Computed values

## AlNbO4 (space group Cmmm), (010) surface, 6.6 Å film
optB86b-vdW results
calculated smallest direct gap: 2.886 eV

## tungsten(VI) oxide (space group P-421m), F(O) defect (next to 1 W), 1 in 24
DFT-PBEsol results
substitution energy: -0.9 eV

## cubic diamond (carbon), N(C) defect, 6.25% N
DFT (LDA) results
calculated widest gap near the Fermi level: 2.682 eV
calculated gap between filled and empty levels: 0.000 eV
measured: undoped C (diamond, Fd-3m): band gap 5.5 eV (bulk)

## Ni2Co3Ru (space group Pmmm)
DFT-PBEsol results
volume: 11 Å³ per atom

## WC-type niobium mononitride, neutral V(N) defect, 54-atom cell, Nb-rich
DFT-PBE results
formation energy: 1.9 eV

## Hg2Zn2S3Se (space group Pmm2)
PET-MAD-S 1.6 (machine-learned potential) results
volume: 23 Å³ per atom

## Ga2Ni3Sb2 (1 1 0) surface (space group C2/m), 10.9 Å film
DFT-PBE results
mean distance to the nearest neighbour: 2.415 Å
distance between the film's outermost nuclei: 9.562 Å
shortest distance between two atoms: 2.356 Å

## Cr3S4-type Ti2FeS4 (0 0 1) surface (space group C2/m), 10.5 Å film
DFT-PBEsol results
density of states within about 0.2 eV of the Fermi level: 0.789 states/eV per atom
spin polarisation near the Fermi level: -57.02 %
largest spin moment on one atom: 2.593 μB

## SnGeCSi2 (space group Cm)
DFT (LDA) results
remark: doubtful: it includes the strain energy of another functional's geometry
energy of mixing from SnGe2Si2 and SnC2Si2 in the Cm structure: 85.47 meV/atom

## GaLiCs2F6 (space group P-3m1), neutral Li(i) defect, 30-atom cell, from the pure elements
PBEsol+D3(BJ) results
remark: doubtful: it includes the strain energy of another functional's geometry
formation energy: 1.0 eV

## GeSb2Te4 (space group R3m)
DFT (LDA) results
calculated band gap: 0.2 eV

## cadmium antimonide (0 0 1) surface (space group Pbca), 8.5 Å film
DFT-r2SCAN results
mean distance to the nearest neighbour: 2.806 Å
distance between the film's outermost nuclei: 6.428 Å
shortest distance between two atoms: 2.778 Å

## FeSi-type RuGe (0 0 1) surface, 4.9 Å film
DFT (LDA) results
remark: doubtful: it includes the strain energy of another functional's geometry
surface energy: 1.7 J/m²

## rutile VO2 (space group P42/mnm), (100) surface, 6.8 Å film
DFT-PBEsol results
density of states within about 0.2 eV of the Fermi level: 0.427 states/eV per atom
largest spin moment on one atom: 1.443 μB

## MnBe3 (1 1 1) surface (space group Pm-3m), 7.4 Å film
DFT-PBEsol results
mean distance to the nearest neighbour: 2.185 Å
distance between the film's outermost nuclei: 5.718 Å
shortest distance between two atoms: 2.124 Å

## Ti2ZrHfO8 (space group I-4)
rev-vdW-DF2 results
remark: doubtful: it includes the strain energy of another functional's geometry
energy of mixing from HfZr3O8 and HfTi3O8 in the I-42m structure: -48.87 meV/atom

## breithauptite (NiSb) (space group P63/mmc)
DFT-PBEsol results
lattice constant a: 3.918 Å
lattice constant c: 5.076 Å
density: 8.882 g/cm³
mean distance to the nearest neighbour: 2.566 Å
shortest distance between two atoms: 2.538 Å
measured: a = 3.942, c = 5.155 Å (NiAs type (B8), 50 at.% Sb), density 8.23 g/cm³ (breithauptite, specific gravity)

## BiSnSbTe4 (space group R3m), sheet, 1 layer
DFT-r2SCAN results
remark: doubtful
ionization potential: 5.1 eV

## α-calcium fluoride, S(F) defect, 1 in 16
DFT (LDA) results
remark: doubtful: it includes the strain energy of another functional's geometry
substitution energy: 7.8 eV

## Cd2SeTe (space group P3m1)
revPBE results
calculated band gap: 0.3 eV

## ZnNaAs (1 0 0) surface (space group P4/nmm), 8.2 Å film
vdW-DF-cx results
electron affinity: 3.0 eV

## cubic boron arsenide (1 1 0) surface, 20.4 Å film
PET-MAD-S 1.6 (machine-learned potential) results
surface energy: 1.6 J/m²

## 2H-tantalum(IV) sulfide, sheet, 2 layers
DFT-r2SCAN results
work function: 6.1 eV
measured: TaS2 (P63/mmc): work function 5.6 eV

## AlCuTa2 (1 1 0) surface (space group Pmmm), 9.3 Å film
DFT (LDA) results
work function: 4.8 eV

## YPtGa (space group P-62m)
DFT-PBEsol results
volume: 19 Å³ per atom

## RuMoSi (1 1 0) surface (space group F-43m), 10.2 Å film
r²SCAN+rVV10 results
calculated band gap: 0.0 eV

## Al5P3As2 (space group R3m), (11-20) surface, 7.9 Å film
DFT-PBE results
mean distance to the nearest neighbour: 2.380 Å
distance between the film's outermost nuclei: 6.636 Å
shortest distance between two atoms: 2.335 Å

## HfRu2IrO8 (space group Immm), As substituting for O (next to 1 Hf and 2 Ru), 1 in 16
DFT-PBEsol results
lattice constant a: 5.999 Å
lattice constant b: 7.030 Å
lattice constant c: 6.592 Å
mean distance from the doped site to its 3 nearest neighbours: 2.355 Å
change in volume per atom: 5.817 %

## SnPbSTe (space group R3m)
DFT-PBE results
volume: 30 Å³ per atom

## WVSi4 (0 1 0) surface (space group Cmmm), 11.7 Å film
optB88-vdW results
work function: 4.5 eV

## NbTaTiC3 (space group P3m1), neutral N(i) defect, 24-atom cell
DFT-PBEsol results
density of states within about 0.4 eV of the Fermi level: 0.302 states/eV per atom

## L12 Fe3Ge (1 1 1) surface, 4.1 Å film
DFT-PBEsol results
work function: 4.8 eV